DFT results

Formula; Space group; System; Functional; Remark; Calculated VBM–CBM gap [eV]; measured
rhombohedral ordered Ge0.75Si0.25O2; R-3; biaxially strained by -2.4% in the (0001) plane; GLLB-SC; -; 3.8; -
monoclinic SnWO5; Pm; -; HSE06@PBE; -; 2.1; -
orthorhombic ordered Sn0.5Si0.25Ge0.25Te2; Imm2; -; GGA-PBEsol; -; 0.0; -
tetragonal Sr2ZrPbO6; P4/mmm; -; SCAN; -; 0.9; -
Ca2Sc2CAs2; P-6m2; +3.6% uniaxial strain along [0001], other dimensions held; LDA (VWN); -; 0.0; -
hexagonal Ti3CrMo2N6; P-6; -; AM05; -; 0.0; -
NaLaZr2O6; Fm-3m; -; PBE0@PBE; -; 5.4; -
trigonal YLuO3; P3m1; biaxially strained by -2% in the (0001) plane; PBE0@PBE; -; 6.7; -
anatase-type ZrO2; I41/amd; -; PBE0; -; 6.4; ZrO2 (phase not stated): band gap = 5.8 eV
O3-NaCoO2; -; -; GW (G0W0 from PBEsol); -; 1.5; -
rock-salt ZrN; Fm-3m; -0.75% uniaxial strain along [001]; optB88-vdW; -; 0.0; unstrained ZrN (Fm-3m): band gap = 0 eV (a metal, no gap)
β-Li2BeSiO4; -; +1.5% strain applied along the [010] axis; HSE06@PBE; -; 7.8; -
SnSi7C8; Pm; -; TPSS; -; 1.5; -
tetragonal Mg2LiNi3In2; P-4m2; -; GGA-PBEsol; doubtful: the cell isn't fully relaxed; 0.0; -
monoclinic ordered Hf0.5Ti0.5O2; P2_1/c; +2% strain applied along the [100] axis; optB88-vdW; -; 2.2; Hf0.5Ti0.5O2 (orthorhombic, Pbcn): optical gap = 3.42 eV (film, as deposited, indirect allowed transition, XPS Hf:Ti 0.48:0.52, optical absorption)
Ba2ZrSnO6; Fm-3m; -; HSEsol; -; 5.9; BaZr0.5Sn0.5O3 (alloy, Pm-3m): band gap = 4.2 eV (UV-vis diffuse reflectance at room temperature)